DFT results

| Compound | Symmetry | Case | Functional | Remark | Result | experimental value |
|---|---|---|---|---|---|---|
| ordered ZnSn0.5Si0.25Ge0.25O3 | R3, rhombohedral | - | PBE | - | theoretical band-gap energy 1.5 eV | - |
| TiCoAl2 | I4/mmm, tetragonal | - | PBEsol | doubtful: it includes the strain energy of another functional's geometry | ΔH_f -0.3 eV per atom | - |
| cubic hafnium oxide | - | at a pressure of 6 GPa | PBE | - | conduction-band effective mass 0.83 mₑ | - |
| beryllium (Be) | P63/mmc, hexagonal | ε_biax = +1.6% in the (0001) plane | PBEsol | - | mean density of states in a window of roughly ±0.2 eV centred on E_F 0.064 states/eV per atom; ⟨σ_∥⟩ (tension positive) 5.237 GPa | - |
| In3AlGa2P3As3 | P31m, trigonal | ε_biax = -1% in the (0001) plane | PBE | - | atomic volume 25 Å³ per atom | - |
| ordered ZnS0.4Se0.2Te0.4 | I-4m2, tetragonal | - | PBE | doubtful | harmonic mean of the directional hole effective masses 0.250 mₑ | - |
| CSiO4 | Imm2, orthorhombic | at a pressure of 7.5 GPa | HSE06 | - | theoretical band-gap energy 7.3 eV | - |
| Sc3In2Al3N8 | Cm | - | PBE | - | atomic volume 11 Å³ per atom | - |
| scheelite SrWO4 | I41/a | +1.2% uniaxial strain along [001] | mBJ | - | harmonic mean of the directional hole effective masses 3.106 mₑ | - |
| Ga4PAsSb2 | P3m1 | - | PBEsol | without LO-TO splitting | highest phonon wavenumber at q = 0 (without LO–TO splitting) 344 cm^-1 | - |
| Ga2TeSe | P-3m1 | -3.6% uniaxial strain along [0001], other dimensions held | PBE+D3(BJ) | without LO-TO splitting | highest phonon wavenumber at q = 0 (without LO–TO splitting) 299 cm^-1 | - |
| In2NP | P-6m2 | - | SCAN | doubtful | mean density of states in a window of roughly ±0.2 eV centred on E_F 0.140 states/eV per atom | - |
| nickel oxide (NiO) | R-3m, rhombohedral | - | WC | - | theoretical band-gap energy 0.8 eV | band gap = 3.86 eV (powder, diffuse reflectance) |
| TiO2 | P3221 | on the lattice of SnO2 | GLLB-SC | - | theoretical band-gap energy 6.1 eV | TiO2 (TiO2(B)): band gap = 3.0 eV (n-type) |
| CoIr2 | P-3m1 | - | PBE | - | mean density of states in a window of roughly ±0.2 eV centred on E_F 1.050 states/eV per atom; average Fermi velocity 4.723 10⁵ m/s; spin polarisation in the vicinity of the Fermi level -14.82 %; largest atomic spin magnetic moment 1.479 μ_B | - |
| bcc indium | - | +2% strain applied along the [111] axis | PBEsol | - | atomic volume 26 Å³ per atom | unstrained In (I4/mmm): volume = 26.14 Å³/atom (diffraction) |